DFT results

At the PET-OMat-S (machine-learned potential) level, Ba3V2O7 [I4/mmm] shows a G_VRH of 48.94 GPa, an E_VRH of 126.0 GPa, a C11 of 174.6 GPa, a C12 of 65.97 GPa, a C13 of 60.10 GPa and a C33 of 166.3 GPa.
At the MACE-MPA-0 (machine-learned potential) level, ZrCoNi [Cmcm] shows a frequency of the lowest Γ-point optical mode (negative values denote imaginary frequencies) of 111.1 cm^-1.
According to PBEsol, AgAuC₄N₄ [P2/c] has an average volume per atom of 19.6 Å3/atom.
At the LDA level, Ag₂Co₄MoTi [P-4m2] shows a formation energy per atom of 0.15 eV atom⁻¹.
At the rVV10 level, C₄₈H₂₆N₂₀ [P-1] (at p = 4.5 GPa) shows a longest N–X distance (X = first-shell neighbor) of 1.379 angstrom and a relative change in volume ΔV/V0 of -15.27 %.
According to HSE06, MgHg2Zn2Te5 [C2221] has a total energy with respect to the I-4m2-ordered phase of 0.081 meV per atom.
At the GFN1-xTB (tight binding) level, Nb3SnS5Se3 [P3m1] (remark: doubtful: it relaxed to a cell whose proportions differ from the given one's by over 8%) shows a calculated band gap of 0.00 eV.
At the AM05 level, AlBa₄Mg₃ [P4/mmm] shows an average volume per atom of 37.9 Å3/atom.
At the HSE06 level, Au₂SSe₂Si [Cmc2₁] (remark: doubtful: it relaxed to a cell whose proportions differ from the given one's by over 8%) shows a calculated smallest direct gap of 2.632 eV and a directionally averaged hole effective mass (harmonic mean) of 0.832 m₀.
At the r2SCAN level, Pt₂Si [I4/mmm] ([110] axis strained uniaxially by +2%) shows an a of 3.981 angstrom, a cell parameter along the c axis of 5.895 angstrom, a crystal density of 14.87 g/cm^3, an average nearest-neighbour interatomic distance of 2.477 angstrom, a shortest Si–neighbor distance in the first coordination shell of 2.477 angstrom and a longest Si–X distance (X = first-shell neighbor) of 2.477 angstrom. Experiment gives unstrained Pt2Si (I4/mmm) a density of 16.268 g/cm³ (X-ray). Experiment gives unstrained Pt2Si (tetragonal, I4/mmm) a = 3.933, c = 5.91 Å.
According to PBEsol, CdSn5Te6 [C2/m] (+3% biaxial strain in the (001) plane) has a strain-induced change in total energy of 9.635 meV per atom and a mean in-plane stress σ∥ (positive = tensile) of 1.681 GPa.
At the PET-MAD-S 1.6 (machine-learned potential) level, MoS₆Sr₃ [P2₁/c] shows a G_VRH of 18.57 GPa, an E_VRH of 49.93 GPa, a Poisson's ratio νH in the Hill approximation of 0.344, a longitudinal sound velocity vl (polycrystalline) of 4.626 km/s, a transverse wave speed cT in a polycrystalline solid of 2.255 km/s and a θD from the mean sound velocity of 257.7 K.
At the r2SCAN level, CGe₂Ni₂Y₂ [C2/m] shows a density of states within about 0.2 eV of the Fermi energy of 0.600 states/eV per atom.
According to r2SCAN, cubic antiperovskite Ca₃OSn ([111] axis strained uniaxially by +1.5%) has an average volume per atom of 22.7 Å3/atom. Experimentally, unstrained Ca3OSn (Pm-3m) has a volume of 22.59 Å³/atom (diffraction).
At the PET-OMat-S (machine-learned potential) level, AgAl₅Mn₄ [P4/mmm] shows an average volume per atom of 13.9 Å3/atom.
At the HSE06 level, Au₂HfK₂Te₄ [C222] shows a crystal density of 6.557 g/cm^3, an average nearest-neighbour interatomic distance of 2.973 angstrom, an a of 6.160 angstrom, a lattice constant b of 15.07 angstrom, a cell parameter along the c axis of 6.336 angstrom and a mean distance between the hafnium site and the 4 closest atoms of 2.727 angstrom.
At the HSE06+D3(BJ) level, C₅₀H₄₈N₆S₂ [P-1] shows a calculated smallest direct gap of 1.428 eV.
At the evGW0@PBEsol level, AsBaCdF [P4/nmm] shows a calculated band gap of 1.66 eV.
At the rev-vdW-DF2 level, SnTe [Pnma] (uniaxially strained by +1% along [010], zero transverse strain) (remark: doubtful: the gap is so narrow that the bands may be crossed or inverted) shows a calculated band gap of 0.12 eV. When unstrained SnTe (rock salt, Fm-3m) is measured, the band gap is 0.18 eV.
According to HSE06, Cd₂PbSe₄Zn [Cm] ((010)-plane biaxial strain: -0.8%) has a calculated band gap of 0.97 eV.
At the PET-OMat-S (machine-learned potential) level, C₂P₂Ti₃V [P-6m2] (P-6m2 ordered phase, 15% dissimilar pairs) shows an average volume per atom of 12.2 Å3/atom.
At the r2SCAN level, CoHO₃Sr₂ [Immm] shows a density of states within about 0.2 eV of the Fermi energy of 0.252 states/eV per atom, a spin polarization P close to the Fermi level of -55.37 %, a G_VRH of 69.50 GPa, an E_VRH of 168.6 GPa, a largest single-site spin moment (m_max) of 1.077 μB and a Poisson's ratio νH in the Hill approximation of 0.213.
At the r2SCAN level, AlAu₃Mn [P2₁/m] shows a formation energy per atom of -0.34 eV atom⁻¹.
At the HSE06+D3 level, MgO₃Sn₂ [C2/m] ((001)-plane biaxial strain: -2%) shows an average volume per atom of 16.1 Å3/atom.
According to PBEsol, GeMn₄SiV₂ [P4/mmm] has a B0 of 254 GPa.
At the r2SCAN level, RhSn [Pnma] (+2.4% biaxial strain parallel to (100), zero out-of-plane strain) shows a density of states within about 0.2 eV of the Fermi energy of 0.391 states/eV per atom and a mean in-plane stress σ∥ (positive = tensile) of 5.471 GPa.
According to PBEsol, Ba₂BiCa₂SbSe [I4mm] has a formation energy per atom of -1.26 eV atom⁻¹.
At the r2SCAN level, VW₃ [Immm] (-2.4% biaxial strain parallel to (010), zero out-of-plane strain) shows a density of states within about 0.2 eV of the Fermi energy of 0.369 states/eV per atom, a mean Fermi velocity ⟨vF⟩ of 7.527 10⁵ m/s, a strain-induced change in total energy of 39.42 meV per atom and a mean in-plane stress σ∥ (positive = tensile) of -17.97 GPa.
At the HISS+SOC level, Ni₃PSr₄ [Pmm2] shows a density of states within about 0.2 eV of the Fermi energy of 0.377 states/eV per atom.
According to HISS, MnNb₈ [I4/mmm] has a density of states within about 0.2 eV of the Fermi energy of 0.959 states/eV per atom.
At the OFR2 level, BLa₂Pd₄Pt₂ [I4/mmm] ((001)-plane biaxial strain: +2%) shows a density of states within about 0.2 eV of the Fermi energy of 0.491 states/eV per atom.
At the PBEsol level, Fe₄MnPt₁₅ [P4/mmm] shows an average volume per atom of 14.4 Å3/atom.